Computed values

Calculations on O<sub>9</sub>SrTa<sub>2</sub>V<sub>2</sub> (Cmc2<sub>1</sub>) with PBE+U yield an E<sub>form</sub> of -3.0 eV per atom.
With GGA-PBE, we obtain for GeHfO<sub>3</sub> (Amm2) a cell volume per atom of 14 Å³ per atom.
Calculations on HSi<sub>3</sub>Y<sub>5</sub> (P6<sub>3</sub>/mcm) with PET-MAD-S 1.6 (machine-learned potential) yield a cell volume per atom of 22 Å³ per atom.
Calculations on MgCu2 (I4/mmm) (+3% uniaxial strain along [100]) with GGA-PBE yield a D<sub>calc</sub> of 5.821 g/cc, an average nearest-neighbor distance of 2.597 Å, a shortest Cu–neighbor distance in the first coordination shell of 2.533 Å and a mean strain normal to the load axis of -1.528 %. Experiment gives unstrained MgCu2 (Fd-3m) a density of 5.7924 g/cm³ (single crystal, 200 K).
With GGA-PBE, we obtain for Ge<sub>2</sub>SeSnTe<sub>2</sub> (Cm) a calculated minimum vertical band gap of 0.395 eV.
Calculations on rock-salt indium monoantimonide (Fm-3m) with LDA yield a DOS within ~0.4 eV of E<sub>F</sub> of 0.609 states/eV per atom.
With GGA-PBEsol, we obtain for F<sub>4</sub>Li<sub>2</sub>Mn (Cmmm) (under biaxial strain of -2% in the (001) plane) a distance from Li to its farthest first-shell neighbor of 1.909 Å and an out-of-plane strain normal to (001) of 1.905 %.
With GGA-PBE, we obtain for TaNb2N3 (P-3m1) (at 7.5 GPa) a DOS within ~0.2 eV of E<sub>F</sub> of 0.443 states/eV per atom.
With r²SCAN, we obtain for SiTa<sub>3</sub> (Pm-3n) (using the Mo<sub>3</sub>Si cell parameters) a calculated electronic band gap of 0.0 eV. In the lab, unstrained SiTa3 (A15, Pm-3n) shows a band gap of 0 eV (a metal, no gap).
Calculations on Hf4Ti3N7 (R-3m) (+1.5% uniaxial strain along [0001]) with r²SCAN yield a cell volume per atom of 11 Å³ per atom.
With r2SCAN+D3(BJ), we obtain for PbCuS2 (P4/mmm) a DOS within ~0.2 eV of E<sub>F</sub> of 0.554 states/eV per atom and an avg. Fermi velocity v<sub>F</sub> of 5.033 10⁵ m/s.
With GGA-PBEsol, we obtain for nickel monoaluminide (R-3m) a DOS within ~0.2 eV of E<sub>F</sub> of 0.392 states/eV per atom and an avg. Fermi velocity v<sub>F</sub> of 6.422 10⁵ m/s.
With PET-OMat-S (machine-learned potential), we obtain for germanium (I4/mmm) (I4/mmm symmetry prior to optimization) a cell volume per atom of 20 Å³ per atom. In the lab, Ge (Fd-3m) shows a volume of 22.63 Å³/atom (diffraction).
With GLLB-SC, we obtain for As<sub>2</sub>BaO<sub>8</sub>Pb<sub>2</sub> (P1) (under biaxial strain of +2% in the (010) plane) a CBM effective mass of 0.57 m_0.
Calculations on alpha-lithium aluminium oxide (under biaxial strain of +1.5% in the (0001) plane) with r2SCAN+D3(BJ) yield a CBM effective mass of 0.51 m_0.
With LDA, we obtain for IMg<sub>2</sub>P (R3m) a CBM effective mass of 0.17 m_0.
With r2SCAN+rVV10, we obtain for PtS<sub>2</sub>Se<sub>2</sub>V (P2/m) (remark: doubtful: it includes the strain energy of another functional's geometry) an E<sub>form</sub> of -0.6 eV per atom.
Calculations on beta-gallium mononitride with PBEsol+D3(BJ) yield a bulk modulus B of 197 GPa. Experimentally, GaN (wurtzite, P63mc) has a bulk modulus of 195 GPa.
Calculations on Ta2O5 (Cmmm) with GGA-PBEsol yield a relative energy vs. the C2/c polymorph of 7.84 meV per atom.
With MS2, we obtain for Al<sub>2</sub>Ba<sub>3</sub>Sn<sub>2</sub> (Immm) (remark: doubtful: it includes the strain energy of another functional's geometry) an E<sub>form</sub> of -0.6 eV per atom.
Calculations on iron palladium (P6<sub>3</sub>/mmc) with LDA yield a calculated electronic band gap of 0.0 eV.
With GGA-PBEsol, we obtain for HfO<sub>2</sub>Ti (R-3m) (at 5 gigapascals) a ΔV/V of -2.063 %.
Calculations on Ga<sub>3</sub>InSe<sub>4</sub> (P3m1) with PBE+D3(BJ) yield an a-axis length of 3.832 Å, a c lattice constant of 16.07 Å, a D<sub>calc</sub> of 5.198 g/cc and an average nearest-neighbor distance of 2.513 Å.
With r²SCAN, we obtain for Cr<sub>3</sub>P<sub>2</sub>Ru<sub>3</sub> (Pm) (remark: doubtful: it includes the strain energy of another functional's geometry) an E<sub>form</sub> of 0.1 eV per atom.